{"formula": "TiZrPb2O6", "sg": "Pmm2, no. 25", "case": "under uniaxial strain of +2% in the [001] direction", "xc": "DFT (PBE)", "a-axis length [Å]": 4.013, "b lattice parameter [Å]": 7.951, "lattice parameter c [Å]": 4.541, "ρ_calc [g cm⁻³]": 7.444, "mean nearest-neighbour distance [Å]": 2.041, "min. Pb–1NN distance [Å]": 2.487}
{"formula": "Bi2Tl", "sg": "P6/mmm, no. 191", "xc": "DFT (PBE)", "a-axis length [Å]": 5.739, "lattice parameter c [Å]": 3.439, "ρ_calc [g cm⁻³]": 10.53, "mean nearest-neighbour distance [Å]": 3.355, "observed": "a = 5.68, c = 3.37 Å (hexagonal AlB2-type, powder XRD)"}
{"formula": "Ge2SiN4", "sg": "Cc, no. 9", "xc": "DFT (r2SCAN)", "a-axis length [Å]": 6.719, "b lattice parameter [Å]": 9.439, "lattice parameter c [Å]": 5.781, "ρ_calc [g cm⁻³]": 5.099, "mean nearest-neighbour distance [Å]": 1.778, "conventional-cell β [°]": 125.4}
{"formula": "skutterudite Fe4CeP12", "xc": "DFT (LDA)", "a-axis length [Å]": 7.676, "ρ_calc [g cm⁻³]": 5.398, "mean nearest-neighbour distance [Å]": 2.240, "observed": "a = 7.792 Å (filled skutterudite, X-ray diffraction)"}
{"formula": "3R-InCuO2", "xc": "DFT (PBE)", "a-axis length [Å]": 3.360, "lattice parameter c [Å]": 17.52, "ρ_calc [g cm⁻³]": 6.118, "mean nearest-neighbour distance [Å]": 1.942, "observed": "a = 3.29, c = 17.39 Å (3-layer polytype, powder)"}
{"formula": "PdCoFe", "sg": "P3m1, no. 156", "xc": "DFT (PBEsol)", "a-axis length [Å]": 2.631, "lattice parameter c [Å]": 6.180, "ρ_calc [g cm⁻³]": 9.918, "mean nearest-neighbour distance [Å]": 2.484}
{"formula": "TiTa", "sg": "Cmmm", "case": "-2.4% uniaxial strain along [100]", "xc": "DFT (PBEsol)", "a-axis length [Å]": 3.152, "b lattice parameter [Å]": 4.641, "lattice parameter c [Å]": 4.641, "ρ_calc [g cm⁻³]": 11.19, "mean nearest-neighbour distance [Å]": 2.805, "min. Ti–1NN distance [Å]": 2.805}
{"formula": "BeBr2", "sg": "Ibam, no. 72", "case": "under uniaxial strain of -3% in the [001] direction", "xc": "PBE+D3(BJ)", "a-axis length [Å]": 5.515, "b lattice parameter [Å]": 10.55, "lattice parameter c [Å]": 5.334, "ρ_calc [g cm⁻³]": 3.612, "mean nearest-neighbour distance [Å]": 2.181, "min. Br–1NN distance [Å]": 2.181, "observed": "BeBr2 (Ibam): a = 5.569, b = 10.405, c = 5.543 Å (diffraction, on the paper's own axes); unstrained BeBr2 (orthorhombic, Ibam): density 3.465 g/cm³ (298 K)"}